At the DFT (r2SCAN) level, orthorhombic GaHg$_{2}$CuS$_{4}$ (space group Ama2, #40) shows a mean atomic volume of 22.0 Å³/atom. According to rev-vdW-DF2, trigonal Zn$_{2}$PbSrO$_{2}$S$_{2}$ (space group P3m1, #156) (+1.2% uniaxial strain along [11-20]) has a mean atomic volume of 19.5 Å³/atom. At the DFT-PBEsol level, tetragonal Pt$_{2}$NpGe$_{2}$ (space group I4/mmm, #139) (remark: not the ground state) shows a mean atomic volume of 17.8 Å³/atom. At the r2SCAN+rVV10 level, triclinic C$_{26}$H$_{10}$N$_{4}$Se$_{4}$ (space group P$\bar{1}$, #2) shows a mean atomic volume of 12.1 Å³/atom. According to DFT-PBEsol, rhombohedral Mn$_{3}$TaHf$_{2}$ (space group R$\bar{3}$m, #166) has a mean atomic volume of 15.1 Å³/atom. At the DFT-PBEsol level, monoclinic TaLi$_{2}$O$_{3}$ (space group C2/m, #12) (C2/m order) shows a mean atomic volume of 9.5 Å³/atom. At the HSE06+D3 level, tetragonal F (space group I4/m, #87) (remark: doubtful: two programs disagree under rev-vdW-DF2) shows a mean atomic volume of 17.6 Å³/atom. At the PET-OMAD-S+D3(BJ) (machine-learned potential) level, ZrCl2 (space group Fmm2) shows a mean atomic volume of 20.3 Å³/atom. As measured, ZrCl2 (R3m) has a volume of 21.33 Å³/atom (diffraction).